Q: What does PBEsol give for a sheet of Pb2Si2S4TeSe3 (remark: doubtful)?
A: The valence band maximum below the vacuum level is 4.92 eV.

Task: estimate the HSE06@PBE result for SbI3 (P63).
Answer: theoretical lowest direct bandgap 2.564 eV
Experiment gives SbI3 (R-3) a band gap of 2.2 eV.

Q: What does MACE-MPA-0 (machine-learned potential) give for hexagonal Ga1 N1 (P63/mmc)?
A: The atomic volume is 9.7 Å^3/atom.
Measurements on Ga1 N1 (P63mc) find a volume of 11.52 Å³/atom (diffraction).

Q: What does HSE06@PBE give for paraelectric LiNbO3 (R-3c) (at 16 GPa)?
A: The theoretical lowest direct bandgap is 4.800 eV.
As measured, LiNbO3 (R3c) at ambient pressure has a smallest direct gap of 4.3 eV (single crystal, 298 K, direct transition).